Task: estimate the DFT-PBEsol result for RhCo [I41/amd] (remark: doubtful).
Answer: net magnetization 0.79 μB/atom

Task: estimate the SCAN result for the (0 1 0) surface of AcLaS4 [Cm] (film thickness 5.2 Å).
Answer: theoretical smallest valence-to-conduction band gap at the same k-point 2.987 eV

Task: estimate the HSEsol result for Fe2Pt3 [Fdd2].
Answer: electronic DOS in a window of about ±0.2 eV centered on the Fermi energy 0.357 states/eV per atom, electron spin polarization in an energy window around EF -30.64 % and largest atomic spin magnetic moment 3.614 μB

Task: estimate the r2SCAN+rVV10 result for Hf3Zr2S6Se4 [P3m1].
Answer: theoretical largest eigenvalue gap in the neighborhood of the Fermi level 0.496 eV and theoretical energy separation between the highest filled and lowest empty states 0.496 eV

Q: What does HSE06+D3 give for a sheet of MgPSe3 [R-3] (2 layers)?
A: The ionization energy is 6.59 eV.

Task: estimate the DFT-r2SCAN result for a C substitutional on N (site 2 of 2) in B5N4P [Imm2] (substitution level 1/20).
Answer: unit cell dimension a 2.660 Å, b-axis lattice constant 13.60 Å, unit-cell parameter c 3.842 Å, average distance from the dopant site to its 4 nearest neighbors 1.595 Å and relative change in mean atomic volume -0.041 %

Q: What does r2SCAN+SOC give for a neutral Pd-on-Sc antisite defect in Sc2Pd8Te [P4/mmm] (33 atoms per supercell, pure elements as reference) (remark: doubtful: it includes the strain energy of another functional's geometry)?
A: The formation energy is 3.62 eV.

Task: estimate the MACE-MPA-0 (machine-learned potential) result for aluminum tantalate [P2/c].
Answer: ΔEf -3.09 eV/atom

Q: What does HSE12 give for the (1 0 1) surface of Rh2Pt [I4/mmm] (film thickness 10.5 Å)?
A: The electronic DOS in a window of about ±0.2 eV centered on the Fermi energy is 0.771 states/eV per atom.

Q: What does PBEsol0 give for a S substitutional on O in ferroelectric lithium tantalate (substitution level 1/24)?
A: The theoretical largest eigenvalue gap in the neighborhood of the Fermi level is 4.290 eV and the theoretical energy separation between the highest filled and lowest empty states is 4.290 eV.
In the lab, undoped LiTaO3 (R3c) shows a band gap of 4.5 eV (UV absorption edge).

Task: estimate the DFT-PBEsol result for the (11-20) surface of CsYCdBr6 [P312] (14.3 Å film).
Answer: theoretical smallest valence-to-conduction band gap at the same k-point 3.135 eV

Task: estimate the rVV10 result for a free-standing 2D crystal of PtInF6 [C2/m] (1 layer thick).
Answer: work function φ 6.60 eV